crystal, space group, case, theory, remark, highest phonon wavenumber at q = 0 (without LO–TO splitting) [1/cm], lab value
tetragonal CaAg2Ge2, I4/mmm, +1% uniaxial strain along [110], PBEsol, without LO-TO splitting, 260, -
tetragonal Ir10CoNi, I4/mmm, -, PBEsol, without LO-TO splitting, 256, -
orthorhombic CsMg2Cd2As3, Pmmm, -, PET-OMAD-S+D3(BJ) (machine-learned potential), without LO-TO splitting, 273, -
orthorhombic PdAu5, Cmmm, on the lattice of NiAu5, PBEsol, without LO-TO splitting, 186, -
B3 beryllium selenide, -, at 10 GPa, SOGGA11, without LO-TO splitting, 583, "BeSe (F-43m): highest zone-centre phonon 501 cm⁻¹ (film, Raman scattering)"
Hg4SeTe3, Pmm2, -, PBEsol, without LO-TO splitting, 157, -
CdSn4Te5, I4, -, PBEsol, without LO-TO splitting, 111, -
Heusler VNi2Sn, -, -, r2SCAN, without LO-TO splitting, 217, -